DFT results

According to HSE06, a neutral Ti-on-vanadium antisite defect (site 2 of 2) in O6 Ta1 Ti1 V2 [R3, rhombohedral] (calculated in a cell of 40 atoms) (remark: doubtful) has a total magnetization of the cell of 15 μ_B and a largest on-site spin moment of 2.529 μ_B.
According to HSE06, the Ba3 P4 Zn2(010) surface [C2/m, monoclinic] (4.3 Å thick film) has a valence band maximum below the vacuum level of 2.58 eV.
At the r²SCAN level, the (111) surface of Cs2TaI6 [Fm-3m] (19.7 Å film) shows a surface energy σ of 0.07 J m-2.
According to r2SCAN+D3(BJ)-ATM, a neutral missing H atom (14-fold site) in Br2 H12 Sr7 [P-6, hexagonal] (calculated in a cell of 63 atoms) has a total magnetization of the cell of 1 μ_B and a largest on-site spin moment of 0.028 μ_B.
According to r²SCAN, the Ge1 S5 Sc6(010) surface [C2/m, monoclinic] (16.5 Å thick film) has an avg. NN distance r_NN of 2.588 Å, a height difference between the highest and lowest nuclei in the film of 15.00 Å and a minimum interatomic distance of 2.475 Å.
According to PBEsol, the F1 In1 O3 Se1(001) surface [P-1, triclinic] (19.6 Å thick film) has an electron affinity (EA) of 4.05 eV.
At the SevenNet-l3i5 (machine-learned potential) level, Cl8 Cs1 I4 K3 Te2 [P-4m2, tetragonal] shows an E_f of -1.15 eV/atom.
According to r²SCAN, Cd4ZnSe5 [R3m] has a theoretical minimum direct energy gap of 1.072 eV.
At the HSE06 level, In substituting for Sr in double perovskite Sr2AlTaO6 [Fm-3m] (1 in 8) shows a substitutional energy of 6.11 eV.
According to HSE06, a (11-20) film of MgZn2P2 (about 8 Å thick (on the ordered crystal's own axes), with Be for the outermost Zn) has a valence band maximum below the vacuum level of 5.36 eV.
According to HLE17, the Pd1 Pt1(11-20) surface [P-6m2, hexagonal] (4.1 Å thick film) has a theoretical band gap E_g of 0.00 eV.
According to SCAN+rVV10, a substitutional Rb impurity at the K site in C1 Cd1 F1 K1 O3 [P-6c2, hexagonal] (site fraction 1/6) has a theoretical widest band gap in the vicinity of the Fermi level of 3.560 eV and a theoretical energy gap between occupied and unoccupied states of 3.560 eV. Experimentally, undoped C1 Cd1 F1 K1 O3 (P-6m2) has an optical gap of 5.11 eV (powder, diffuse reflectance).
At the PBEsol level, the Ag1 B1 Ge1 O4(100) surface [I-4, tetragonal] (12.1 Å thick film) shows a surface energy σ of 1.23 J m-2.
At the HSEsol level, the Hf3 Mn2 Pd1(110) surface [P4/mmm, tetragonal] (4.5 Å thick film) shows a total magnetic moment per atom of 0.78 μ_B/atom.
According to PBEsol, Cr1 O3 Sr2 [Immm, orthorhombic] (remark: doubtful) has a volume of 14.4 Å³ per atom.
According to HSE06, a film with its surfaces parallel to the (10-11) planes of Nb6 Ni7 (slab thickness of about 8 Å) has a density of states N(E) averaged over approximately E_F ± 0.2 eV of 0.755 states/eV per atom.
According to rVV10, a two-dimensional (2D) nanosheet of In1 Sb5 Se4 Te5 [Cm, monoclinic] (1L) (remark: doubtful) has an electron affinity (EA) of 4.61 eV.
According to HSE06, the L12 NbRh3(111) surface (4.4 Å thick film) (remark: doubtful: it includes the strain energy of another functional's geometry) has a surface energy σ of 2.47 J m-2.
According to r²SCAN, Hf5 N6 Y1 [C2/m, monoclinic] has a density of states N(E) averaged over approximately E_F ± 0.4 eV of 0.266 states/eV per atom.
At the r2SCAN+rVV10 level, a substitutional Sb impurity at the Sn site in Al2 O6 Sn1 Zn1 [R3, rhombohedral] (site fraction 1/4) shows a total magnetization of the cell of 1 μ_B and a largest on-site spin moment of 0.188 μ_B.
At the PET-MAD-S 1.6 (machine-learned potential) level, HfPt2Cu [I4/mmm] shows a volume of 15.4 Å³ per atom.
According to PBEsol, Al2 Au4 Ca1 Sr1 [C2/m, monoclinic] has an E_f of -0.64 eV/atom.
At the r²SCAN level, a neutral Hf-on-Fe antisite defect in Fe4 Ge2 Hf1 [P42/mnm, tetragonal] (calculated in a cell of 28 atoms) shows an average nearest-neighbor outward relaxation at the defect site of 0.115 Å and a maximum host-atom displacement Δr_max of 0.397 Å.
According to MACE-MPA-0 (machine-learned potential), the Hf1 In1 Ni1 Pt1(110) surface [F-43m, cubic] (11.3 Å thick film) has a surface energy σ of 1.16 J m-2.
At the HSE12s level, TiNi2Cu [Pmmn] shows a theoretical band gap E_g of 0.00 eV.
According to HSE06, a substitutional Fe impurity at the Mo site in Mo2 S8 Ta1 Ti1 [P-6m2, hexagonal] (site fraction 1/6) (remark: doubtful) has a total magnetization of the cell of 0.638 μ_B.
According to HSE06, a neutral La-on-Li antisite (site 2 of 3) in Li3LaAt6 [C2] (30-atom cell, from the pure elements) (remark: doubtful: it includes the strain energy of another functional's geometry) has an E_f of 0.63 eV.
According to AM05, a substitutional As impurity at the N site in N1 Ti3 Zn1 [P63/mmc, hexagonal] (site fraction 1/6) has a density of states N(E) averaged over approximately E_F ± 0.4 eV of 0.612 states/eV per atom.
According to PBEsol, Cr5 Nb1 Pd1 Ru1 [Pmm2, orthorhombic] has a density of 9.015 g/cm3, an avg. NN distance r_NN of 2.338 Å, an a of 4.673 Å, a lattice parameter b of 4.678 Å, a cell length c of 4.722 Å and a mean separation ⟨d⟩ between chromium and its 14 closest neighbors of 2.724 Å.
According to optB88-vdW, a neutral missing Se atom (site 2 of 2) in Hf2 S2 Se1 Te1 [P1, triclinic] (24-atom cell, chemical potentials of the pure elements) (remark: doubtful: it includes the strain energy of another functional's geometry) has an E_f of 3.76 eV.
At the BEEF-vdW level, KMnCl3 [P4/mbm] (remark: not the ground state) shows a total magnetic moment per atom of 1.00 μ_B/atom.
According to HSE06+D3(BJ), a sheet of VSnPtS6 [Cm] (1 layer) (remark: doubtful: it includes the strain energy of another functional's geometry) has an E_f of -0.54 eV/atom.